Calculated properties

Q: What does r2SCAN+rVV10 give for AuIn11Se36Si12 in C2?
A: The cell volume per atom is 25.0 Å3/atom.

Q: What does PBEsol give for AuTaW in P4/nmm?
A: The cell volume per atom is 16.6 Å3/atom.

Task: estimate the PBEsol result for Te20Zr19 in R3m.
Answer: cell volume per atom 23.7 Å3/atom

Q: What does r²SCAN give for CoMn7O8 in F-43m?
A: The cell volume per atom is 12.6 Å3/atom.

Task: estimate the r2SCAN0 result for strontium dioxide in C2/c.
Answer: cell volume per atom 14.4 Å3/atom
Measurements on SrO2 (I4/mmm) find a volume of 13.76 Å³/atom (diffraction).

Task: estimate the r2SCAN+rVV10 result for Be3Po4Zn in P3m1.
Answer: cell volume per atom 26.5 Å3/atom

Task: estimate the r2SCAN+rVV10 result for NbS2Sb in P-6m2.
Answer: cell volume per atom 20.8 Å3/atom

Task: estimate the r2SCAN+rVV10 result for As3Ge2Sn in C2/m.
Answer: cell volume per atom 25.3 Å3/atom

Task: estimate the r²SCAN result for Ge2MgNi2 in I4/mmm.
Answer: cell volume per atom 15.1 Å3/atom

Task: estimate the r2SCAN+U result for K3O9W2Zn in P21/c.
Answer: cell volume per atom 18.8 Å3/atom

Q: What does r2SCANh give for TlMg11Se4S8 in P1?
A: The cell volume per atom is 24.4 Å3/atom.

Q: What does HSEsol give for CuI12K5Pb3 in Pm?
A: The cell volume per atom is 48.0 Å3/atom.

Q: What does HSE06 give for HfNiO12W3 in Pna21?
A: The cell volume per atom is 18.0 Å3/atom.

Q: What does r²SCAN give for HoO14Ti4Y3 in C2/c?
A: The cell volume per atom is 11.7 Å3/atom.

Task: estimate the r2SCAN+rVV10 result for CdHg2STe2 in Cmc21.
Answer: cell volume per atom 31.2 Å3/atom

Task: estimate the r²SCAN result for ordered Cs0.25Li0.75I in Cmcm.
Answer: cell volume per atom 35.3 Å3/atom

Q: What does r2SCAN+rVV10 give for 2H-carborundum?
A: The cell volume per atom is 10.3 Å3/atom.
When SiC (P63mc) is measured, the volume is 10.34 Å³/atom (diffraction).

Task: estimate the r²SCAN result for Ga3Ir6Mn4 in I4/mmm.
Answer: cell volume per atom 14.1 Å3/atom

Q: What does r2SCAN+U give for AlGdNi11O32Zn7 in Cm?
A: The cell volume per atom is 9.9 Å3/atom.

Task: estimate the r²SCAN result for MoIrPt2 in C2/m.
Answer: cell volume per atom 14.9 Å3/atom

Q: What does r²SCAN give for Cu3LiPt2 in Pmmm?
A: The cell volume per atom is 12.8 Å3/atom.

Task: estimate the r²SCAN result for N6ScW3 in P63/mcm.
Answer: cell volume per atom 10.2 Å3/atom

Task: estimate the r²SCAN result for N2ScTi in R-3m (ISPIN = 1).
Answer: cell volume per atom 10.3 Å3/atom

Task: estimate the r²SCAN result for BaO6RbTaZr in Cmcm.
Answer: cell volume per atom 15.1 Å3/atom